Computed values

Cd$_8$SSe$_3$Te$_4$ (C2/m) by optB88-vdW (remark: doubtful) -> average DOS within approximately ±0.4 eV of the Fermi level 0.271 states/eV per atom
SnBiSbTe$_4$, atomically thin sheet, +3% in-plane biaxial strain by PBE -> E(ε) − E(0) 11.73 meV/atom, avg. in-plane σ$_{2D}$ (tension > 0) 2.514 N/m
Ti2GeO6 (C222) by PBEsol (remark: doubtful) -> hole conductivity effective mass (directional harmonic mean) 2.291 mₑ
Na4I3Cl (Pm-3m) by PBE (remark: without LO-TO splitting) -> maximum zone-center phonon frequency (no LO-TO splitting) 140 cm^-1
CuAu-I ordered InGaAs2 (P-4m2) by PET-MAD-S 1.6 (machine-learned potential) -> atomic volume 26 Å³/atom
KAgO (R3m) by MACE-MPA-0 (machine-learned potential) -> E$_f$ -0.6 eV atom⁻¹
GeZrO$_4$ (P$\bar{4}$m2), at the lattice parameters of HfZrO$_4$ by PBE0 -> computed lowest direct band-gap energy E$_{dir}$ 2.248 eV
Pb$_2$ZrRuO$_6$ (I4/m) by PBE -> mass per unit volume 8.648 g/cc, average nearest-neighbor distance 2.146 Å, unit-cell edge length a 5.736 Å, unit-cell edge length c 8.202 Å, average nearest-neighbor distance at the 12-coordinate Pb site 2.884 Å
Pb2AlNbO6 (Amm2) by LDA -> atomic volume 12 Å³/atom
InAlAsP (P3m1) by PBE -> computed band gap 0.6 eV
HfGeSi$_4$O$_{12}$ (C2), 6 GPa by HSE06 -> computed band gap 6.6 eV
ScBiFe$_2$O$_6$ (R3), ferromagnetic (0001) planes stacked antiferromagnetically by PBEsol -> highest spin magnetic moment among all atomic sites 3.698 Bohr magnetons
NbPt$_3$SSe$_7$ (Pm) by PBE+D3(BJ) -> mass per unit volume 8.575 g/cc, average nearest-neighbor distance 2.494 Å, unit-cell edge length a 6.268 Å, unit cell dimension b 3.640 Å, unit-cell edge length c 10.72 Å, angle between the a and c axes of the conventional cell 91.04 degrees
Li$_2$NbBiO$_6$ (R3), -3% (0001) biaxial strain by PBE0@PBE -> computed lowest direct band-gap energy E$_{dir}$ 3.753 eV
NbTiV2Si4 (Pmmm) by optB88-vdW (remark: doubtful: it includes the strain energy of another functional's geometry) -> E$_f$ -0.3 eV atom⁻¹
Y$_2$Sc$_2$AlInP$_6$ (P2/m) by r2SCAN -> mass per unit volume 4.067 g/cc, average nearest-neighbor distance 2.698 Å, unit-cell edge length a 6.688 Å, unit cell dimension b 3.867 Å, unit-cell edge length c 9.400 Å, angle between the a and c axes of the conventional cell 90.06 degrees
Ag$_5$FBr$_4$ (I4/mmm) by GFN1-xTB (tight binding) (remark: without LO-TO splitting) -> maximum zone-center phonon frequency (no LO-TO splitting) 251 cm^-1
Sr$_2$HfTiO$_6$ (Amm2) by PBEsol -> atomic volume 13 Å³/atom
omega-phase Ti by PET-OMAD-S (machine-learned potential) (remark: without LO-TO splitting) -> maximum zone-center phonon frequency (no LO-TO splitting) 205 cm^-1
La$_2$MnAlO$_6$ (P4/mmm) by LDA -> computed band gap 0.0 eV
VWN$_2$Se$_2$ (P4/mmm), ε$_{biax}$ = +3% in the (001) plane, all other strains zero by r2SCAN+rVV10 -> highest spin magnetic moment among all atomic sites 1.532 Bohr magnetons
HfSi$_5$C$_6$ (R3) by GFN1-xTB (tight binding) (remark: doubtful) -> average electron effective mass 5.92 mₑ
ordered Ge$_{0.2}$Si$_{0.8}$ (C2/m) by r2SCAN+SOC -> bulk modulus 92 GPa
CoN (F$\bar{4}$3m) by PBEsol -> bulk modulus 279 GPa
TaMo (Cmmm) by PBE -> atomic volume 17 Å³/atom
W$_2$Mo (Fmmm) by LDA -> average DOS within approximately ±0.2 eV of the Fermi level 0.535 states/eV per atom, ⟨v$_F$⟩ 7.225 10⁵ m/s
Rb4SnPtBr12 (P-3m1) by SevenNet-0 (machine-learned potential) -> bulk modulus 10 GPa
ScAlN2 (P4/mmm), at 9 GPa by PBEsol -> atomic volume 10 Å³/atom
3R-MoSSe (R3m), -1% [11$\bar{2}$0] uniaxial strain by PBE+D3(BJ) -> softest optical mode frequency at q = 0 (negative if unstable) 206.1 cm^-1, average ε$_∞$ 14.03, mean long-wavelength refractive index 3.745
vacancy-ordered double perovskite Cs$_2$TeCl$_6$, +1% (001) biaxial strain by CHGNet 0.3.0 (machine-learned potential) -> atomic volume 36 Å³/atom; vs measured: unstrained Cs2TeCl6 (Fm-3m): volume 31.69 Å³/atom (diffraction)
ordered Ge$_{1.5}$Si$_{1.5}$N$_4$ (Cc), ε$_{biax}$ = -1.5% in the (100) plane, all other strains zero by PBEsol -> E(ε) − E(0) 7.997 meV/atom, mean biaxial stress (tension positive) -7.376 GPa
Sn$_3$PbS$_2$Se$_2$, atomically thin sheet, +1.5% in-plane biaxial strain by PBEsol -> E(ε) − E(0) 3.556 meV/atom, avg. in-plane σ$_{2D}$ (tension > 0) 0.846 N/m